First-principles data

compound, symmetry, system, functional, theoretical energy gap [eV], experiment
wurtzite AsIn, P63mc, -1.6% [0001] uniaxial strain, GW (G0W0 from HSE06), 0.65, "AsIn (wurtzite, P63mc): band gap 0.44 eV (nanostructure, 300 K, polarized photocurrent spectroscopy)"
Ir3Ga2Al, P4/mmm, -0.75% biaxial strain in the (001) plane, HSE06, 0.00, -
monoclinic Cl2HfI4K2, C2/m, "under uniaxial strain of +2.4% in the [001] direction, other dimensions fixed", r²SCAN, 2.55, -
orthorhombic Ge2LaMnPd, F222, -, r²SCAN, 0.00, -
cubic Laves phase Cr2Nb, -, +1.2% [110] uniaxial strain, WC, 0.00, -
triclinic BeCu2GeSeTe3, P1, -, PBEsol, 0.00, -
trigonal BaCu2Te2, P-3m1, -, BEEF-vdW, 0.69, -
GaAl2BN4, I-4, -1% biaxial strain in the (001) plane, DD-RSH-CAM, 5.08, -
tetragonal F4Tl2Zn, I4/mmm, -, B3PW91, 5.18, -
monoclinic ordered Ba0.5Sr0.5N3Cl, Pm, -, LDA, 4.08, -
Cs3KLi4O4, P1, -, GW (G0W0 from r2SCAN), 3.09, -
monoclinic ordered LiAlS0.5Se1.5, C2, -, r2SCAN50, 6.39, -
orthorhombic ordered Mg0.25Cd0.75Se0.5Te0.5, Cmm2, -, GLLB-SC, 1.83, -
rhombohedral C2Cs2MgO6, R-3m, -, evGW0@PBEsol, 5.69, -
L12 Fe3Ga, -, -2% equibiaxial strain in (001), HSE03, 0.00, -
tetragonal ordered Ge0.5Si0.5C, P-4m2, at 10 gigapascals, PBEsol, 1.36, -
CdZn3O4, P-4m2, -, TASK, 1.40, "CdZn3O4 (alloy, P63mc): band gap 2.46 eV (film, near-band-edge luminescence)"
monoclinic Al2As5Ga4P, Cm, -, HISS, 2.18, -
trigonal ordered LiBa0.5Ca0.5P, P-3m1, -, PBE0, 2.04, -
monoclinic Al5Cu2, C2/m, -, HISS, 0.00, -
tetragonal CaCu2Se4Si, I-42m, -, PBEsol, 1.06, -
rhombohedral Bi2CaHfO6, R3, -, r2SCAN+rVV10, 3.53, -
tetragonal Nb5Ni, P4/mmm, -, HSEsol, 0.00, -
orthorhombic Ir3Li3SiSn2Ti3, Imm2, -, HSE06, 1.74, -